{"compound": "C2HfMo2N", "space_group": "P3m1", "method": "r2SCAN", "resistivity times mean free path, ρλ (along c) [10⁻¹⁶ Ω m²]": 392.2}
{"compound": "Mg2Sn2P3As", "space_group": "C2", "system": "+2.25% biaxial strain in the (001) plane, other dimensions held", "method": "PET-MAD-S 1.6 (machine-learned potential)", "energy relative to the unstrained cell [meV/atom]": 10.16, "mean in-plane stress, positive in tension [GPa]": 2.696}
{"compound": "Ca3S3SrTe", "space_group": "Amm2", "method": "PBEsol", "static permittivity": 14.0}
{"compound": "HgS4Zn3", "space_group": "P-43m", "method": "r2SCAN", "remark": "without LO-TO splitting", "top optical phonon [cm-1]": 318}
{"compound": "Al3PdSr", "space_group": "I4mm", "method": "HSE06", "volume [Å³/atom]": 20.9}
{"compound": "NbSi4Ti", "space_group": "Amm2", "method": "PBEsol", "energy of formation [eV/atom]": -0.59}
{"compound": "Al3AsInSb3", "space_group": "Cm", "system": "under 3 GPa", "method": "HSE06", "calculated smallest direct gap [eV]": 1.131}
{"compound": "ferroelectric orthorhombic hafnium oxide", "system": "+1% [100] uniaxial strain", "method": "PBEsol", "energy relative to the unstrained cell [meV/atom]": 1.085, "uniaxial stress, positive in tension [GPa]": 3.133}
{"compound": "Ga5RuY", "space_group": "P4/mmm", "method": "PBEsol", "elastic constant C33 [GPa]": 169.8, "elastic constant C44 [GPa]": 64.00, "Poisson's ratio (Hill average)": 0.261, "longitudinal speed of sound in a polycrystal [km/s]": 4.921, "transverse speed of sound in a polycrystal [km/s]": 2.798, "elastic Debye temperature [K]": 355.6}
{"compound": "SrRh3Zn2", "space_group": "P6/mmm", "method": "r2SCAN", "resistivity times mean free path, ρλ (along c) [10⁻¹⁶ Ω m²]": 14.31}
{"compound": "Mo5Ta3", "space_group": "P-4m2", "method": "HISS", "density of states within about 0.2 eV of the Fermi level [states/eV per atom]": 0.424}
{"compound": "Hg4SSe2Te", "space_group": "R3m", "method": "Stillinger-Weber (force field)", "lowest optical phonon at the zone centre (negative if imaginary) [cm⁻¹]": 29.34}
{"compound": "C2GeSn5", "space_group": "P3m1", "method": "PBEsol", "remark": "without LO-TO splitting", "top optical phonon [cm-1]": 615}
{"compound": "NaCdP", "space_group": "P4/nmm", "method": "LDA", "calculated smallest direct gap [eV]": 0.215}
{"compound": "Au2AgSn", "space_group": "P4/mmm", "method": "LDA", "density of states within about 0.2 eV of the Fermi level [states/eV per atom]": 0.271, "mean Fermi velocity [10⁵ m/s]": 10.27}
{"compound": "Ga2O6Pb3", "space_group": "I4/mmm", "method": "PBEsol", "energy of formation [eV/atom]": -1.37}
{"compound": "chalcopyrite copper aluminum diselenide", "space_group": "I-42d", "system": "biaxial ε_∥ = +1%, (100) plane", "experiment": "unstrained CuAlSe2 (I-42d): static permittivity = 8.28 (in the basal plane, polarised infrared reflectivity)", "method": "r2SCAN", "static permittivity": 8.9}
{"compound": "PPd2SnSr", "space_group": "I4mm", "method": "r2SCAN-L", "calculated band gap [eV]": 0.00}
{"compound": "BaAs2P", "space_group": "C2/m", "method": "PBEsol", "remark": "doubtful: the gap is so narrow that the bands may be inverted", "mean electron mass [m_e]": 0.37}
{"compound": "CoLaNiP2", "space_group": "I-4m2", "system": "biaxial ε_∥ = -1%, (001) plane", "method": "HSE12", "remark": "doubtful: it relaxed to a cell whose proportions differ from the given one's by over 8%", "volume [Å³/atom]": 15.9}
{"compound": "CdNaSe2Tl", "space_group": "C2/m", "system": "using the NaTlCdTe2 cell parameters", "method": "r2SCAN", "lowest optical phonon at the zone centre (negative if imaginary) [cm⁻¹]": 23.17}
{"compound": "CoAgSn4", "space_group": "P4/mmm", "method": "HSE06", "density of states within about 0.2 eV of the Fermi level [states/eV per atom]": 0.479}
{"compound": "Cu2SnS3", "space_group": "Imm2", "method": "PET-OMat-S (machine-learned potential)", "remark": "without LO-TO splitting", "top optical phonon [cm-1]": 328}
{"compound": "Bi2S2Te", "space_group": "C2/m", "system": "-0.75% uniaxial strain along [100]", "method": "r2SCAN+D3(BJ)", "volume [Å³/atom]": 28.8}